First-principles data

Fe3Si (space group P63/mmc) / r²SCAN / formation energy: -0.16 eV per atom; vs measured: Fe3Si (Fm-3m): formation enthalpy -103 kJ/mol (at 298 K, by metal solution calorimetry)